Simulation summary

Pt2Eu2O7 pyrochlore | HSE06 | computed minimum direct energy gap 2.52 eV
orthorhombic YTlO3 (Ibca) | HSE06 | computed minimum direct energy gap 2.11 eV | density 7.66 g cm⁻³ | energy relative to the most stable decomposition products 30 meV per atom
La2Zr3N6 (C2/m) | r2SCAN | computed minimum direct energy gap 1.17 eV
trigonal Mg3Te2I2 (P-3m1) | HSE06 | computed minimum direct energy gap 3.21 eV | computed band gap in the presence of spin-orbit coupling 2.17 eV
orthorhombic Al2BeSiN4 (Pna2_1) | HSE06 | computed minimum direct energy gap 6.54 eV
orthorhombic InAgTeS (I2_12_12_1) | HSEsol | computed minimum direct energy gap 1.08 eV | density 5.67 g cm⁻³ | energy relative to the most stable decomposition products 32 meV per atom
tetragonal vanadium pentafluoride (VF5) (P-4) | HSE06 | computed minimum direct energy gap 4.87 eV
tetragonal NiAg2Ba2O2Se2 (I4/mmm) | HSE06 | computed minimum direct energy gap 1.51 eV | computed band gap in the presence of spin-orbit coupling 1.41 eV
RuOsS4 (P21/c) | HSE06 | computed minimum direct energy gap 1.28 eV | computed band gap in the presence of spin-orbit coupling 0.74 eV
BeZnSi2As4 (Pc) | HSE06 | computed minimum direct energy gap 1.55 eV
orthorhombic Ba4SrH4(CN2)3 (Pba2) | HSE06 | computed minimum direct energy gap 3.50 eV | computed band gap in the presence of spin-orbit coupling 3.50 eV
defect chalcopyrite mercury indium selenide | HSE06 | computed minimum direct energy gap 1.45 eV | computed band gap in the presence of spin-orbit coupling 1.31 eV; vs experimental value: band gap 1.58 eV (experimental column of Table 2), band gap 1.45 eV